Compound  Symmetry  Theory  Volume per atom [Å³/atom]  expt.
FeCoSn₂  P2/m, no. 10  r2SCAN meta-GGA  17.7  -
NaCeP₂S₆  P1̄, no. 2  r2SCAN meta-GGA  23.9  -
Cs3Pa2Se5F2  I4/mmm  r2SCAN+rVV10  33.7  -
Fe3NiB2  Fmm2  r2SCAN meta-GGA  9.0  -
Mg₂Zr₂NiPtZn₂  P4̄m2, no. 115  r2SCAN meta-GGA  16.6  -
Ra₃Nb₂O₂(PO₄)₄  P1̄, no. 2  r2SCAN meta-GGA  15.7  -
Ba2CaTaO6  C2/m  r2SCAN meta-GGA  15.4  -
NaBa₄Al₂B₈O₁₈Cl₃  P4₂nm, no. 102  r2SCAN meta-GGA  13.9  volume = 13.74 Å³/atom (293 K, diffraction)